Calculated properties

Task: estimate the HISS result for a nanosheet of Ga2Te5 (digallium pentatelluride) (C2/m, No. 12) (2 layers).
Answer: calculated lowest direct bandgap 1.617 eV
Experimentally, Ga2Te5 (I4/m) has a smallest direct gap of 1.36 eV (film, optical absorption corrected for scattering).

Task: estimate the r2SCAN meta-GGA result for IrBiP (P21/c).
Answer: calculated lowest direct bandgap 0.393 eV